{"formula": "V13Mo26C26Cl", "sg": "R-3", "case": "NM calculation", "xc": "DFT-r2SCAN", "volume [Å³/atom]": 11.1}
{"formula": "HoFe4P2", "sg": "P42/mnm", "xc": "DFT-r2SCAN", "volume [Å³/atom]": 13.7}
{"formula": "Bi4As2Se3", "sg": "P-3m1", "xc": "r2SCAN+rVV10", "volume [Å³/atom]": 28.0}
{"formula": "ferruccite (sodium fluoroborate)", "sg": "Cmcm", "xc": "r2SCAN+rVV10", "volume [Å³/atom]": 11.3, "experiment": "volume 12.11 Å³/atom (diffraction)"}
{"formula": "Cr3B2", "sg": "P4/mbm", "case": "NM calculation", "xc": "DFT-r2SCAN", "volume [Å³/atom]": 8.8}
{"formula": "Nd5Ge3C", "sg": "P-31m", "xc": "DFT-r2SCAN", "volume [Å³/atom]": 26.0}
{"formula": "CdSc2S4 thiospinel", "xc": "r2SCAN+rVV10", "volume [Å³/atom]": 22.1}
{"formula": "Mg2Cd2TeSe3", "sg": "C2", "xc": "DFT-r2SCAN", "volume [Å³/atom]": 29.1}
{"formula": "HfMn", "sg": "Fd-3m", "xc": "DFT-r2SCAN", "volume [Å³/atom]": 17.5}
{"formula": "double perovskite La2MgIrO6", "xc": "DFT-r2SCAN", "volume [Å³/atom]": 12.4}
{"formula": "LaIr2B2C", "sg": "I4/mmm", "xc": "DFT-r2SCAN", "volume [Å³/atom]": 13.1}
{"formula": "SrMg6In6", "sg": "Immm", "xc": "DFT-r2SCAN", "volume [Å³/atom]": 24.5}
{"formula": "Rb24La7MoSb16O48", "sg": "P-3m1", "xc": "DFT-r2SCAN", "volume [Å³/atom]": 21.1}
{"formula": "LaMg11Zn", "sg": "C2/m", "xc": "DFT-r2SCAN", "volume [Å³/atom]": 23.2}
{"formula": "CaCo2As2", "sg": "I4/mmm", "xc": "r2SCAN+rVV10", "volume [Å³/atom]": 16.0}
{"formula": "Sc16Ge15NbO56", "sg": "R-3m", "xc": "DFT-r2SCAN", "volume [Å³/atom]": 10.2}